First-principles data

## NbZrCaBaO₆ (Amm2), 2 + 2 superlattice
DFT-r2SCAN results
volume per atom: 13.9 Å³/atom

## HfSi2C3 (P63mc)
DFT (LDA) results
volume per atom: 11.9 Å³/atom

## intermetallic PdRh (R-3m), 1 + 1 superlattice
CHGNet 0.3.0 (machine-learned potential) results
volume per atom: 14.9 Å³/atom

## intermetallic Pt₂BiSn (P-6m2)
DFT-r2SCAN results
volume per atom: 21.6 Å³/atom

## MgVP₂ (magnesium vanadium phosphide) (P6₃/mmc)
DFT-PBE results
volume per atom: 16.1 Å³/atom

## ordered In₀.₅Ga₀.₅P₀.₅Sb₀.₂₅As₀.₂₅ (Pmm2), 1 + 1 superlattice
MACE-MPA-0 (machine-learned potential) results
volume per atom: 26.5 Å³/atom

## HfN (hafnium nitride) (P6₃/mmc)
LAK results
volume per atom: 11.8 Å³/atom
measured: HfN (Fm-3m): volume = 11.53 Å³/atom (diffraction)

## LuScPBi (P2₁/m), 2 + 2 superlattice
DFT-PBEsol results
volume per atom: 22.9 Å³/atom

## Be₂YNbGe₂ (beryllium yttrium niobium germanide) (P-3m1)
DFT-r2SCAN results
volume per atom: 15.5 Å³/atom

## intermetallic MnFe₂Co (Pmmm)
vdW-DF-cx results
volume per atom: 10.9 Å³/atom

## ordered ZrGe₀.₅Si₀.₅O₄ (I-4)
DFT-PBE results
volume per atom: 10.4 Å³/atom

## α-NiS
RPBE results
volume per atom: 13.8 Å³/atom
measured: volume = 13.60 Å³/atom (diffraction)

## LaYNi₂C₄ (lanthanum yttrium nickel carbide) (Pmm2), 1 + 1 superlattice
PET-OMat-S (machine-learned potential) results
volume per atom: 13.1 Å³/atom

## Pt₂NiPdGe₄ (platinum nickel palladium germanide) (P2₁), 2 + 2 superlattice
DFT-PBE results
volume per atom: 16.1 Å³/atom

## ordered Al₀.₅Ga₀.₅P₀.₅Sb₀.₅ (Pm), 1 + 1 superlattice
PET-OMat-S (machine-learned potential) results
volume per atom: 25.3 Å³/atom

## CuAgAl₂Se₄ (copper silver aluminum selenide) (I-4), 1 + 1 superlattice
DFT-PBE results
volume per atom: 23.7 Å³/atom